We ran HSE06 on Cs2LaCeS4 [P-3m1, #164] and found that its calculated E_gap is 2.92 eV.

We ran r2SCAN on Sc6RuIn2 [P-62m, #189] and found that its ⟨V_Bader⟩(Sc) is 14.1 Å3, its ⟨V_Bader⟩(Ru) is 38.4 Å3 and its ⟨V_Bader⟩(In) is 40.1 Å3.

We ran r2SCAN on Sc2RuAl [P4/mmm] and found that its volume is 17.9 Å³ per atom.

We ran r2SCAN+rVV10 on Rb4BiNp3Te8 [R-3m, #166] and found that its energy above the convex hull is 3 meV per atom, its atomization energy per atom is 3.79 eV atom⁻¹, its crystal density is 6.12 g/cc and its energy of formation including the spin-orbit interaction is -1.192 eV atom⁻¹.

We ran r2SCAN on Cu2SnS3 (dicopper tin trisulfide) [Imm2, #44] and found that its distance between the nearest copper and sulfur atoms is 2.29 Å and its distance between the nearest tin and sulfur atoms is 2.41 Å.

When UIr2Si2 [I4/mmm, #139] is calculated with r2SCAN (remark: metallic, and in good metals electrons carry most of the heat), the bulk-to-shear modulus ratio is 1.56, the longitudinal sound velocity vL is 5.04 km s⁻¹, the transverse acoustic velocity is 2.96 km s⁻¹, the average speed of sound is 3.28 km s⁻¹, the TD is 384 K and the minimum phonon thermal conductivity is 0.94 W/mK.

When YAgUS4 [Imma, #74] is calculated with r2SCAN+rVV10, the maximum ρλ over the transport axes is 688 ×10⁻¹⁶ Ω m² and the transport spin polarisation is 100 %.

When CrB4 (chromium tetraboride) [Immm, #71] is calculated with r2SCAN, the volume is 7.4 Å³ per atom. Experimentally, it has a volume of 7.48 Å³/atom (293 K, diffraction).

We ran HSE06 on Rb2PbSeS [P21/m] and found that its calculated min. direct gap is 2.01 eV, its calculated Eg (with SOC) is 1.59 eV and its calculated min. direct gap (incl. SOC) is 1.85 eV.

We ran r2SCAN+rVV10 on K4La3ScTe8 [R-3m, #166] and found that its electric field gradient Vzz at La is 2.81 ×10²¹ V/m², its (Vxx − Vyy)/Vzz at the La site is 0.30, its size of the La NMR quadrupolar coupling CQ is 14.0 MHz, its highest ν_NQR(La) is 2.98 MHz, its electric field gradient Vzz at Sc is -0.12 ×10²¹ V/m² and its (Vxx − Vyy)/Vzz at the Sc site is 0.00.

We ran r2SCAN on MgTiZn3 [P-1, #2] and found that its size of the Ti NMR quadrupolar coupling CQ is 11.3 MHz and its highest ν_NQR(Ti) is 2.34 MHz.

When Na2PdCl5 [Cmcm, #63] is calculated with r2SCAN+rVV10, the interband contribution to ε2 at 3 eV is 3.1 and the interband contribution to ε2 at 5 eV is 2.1.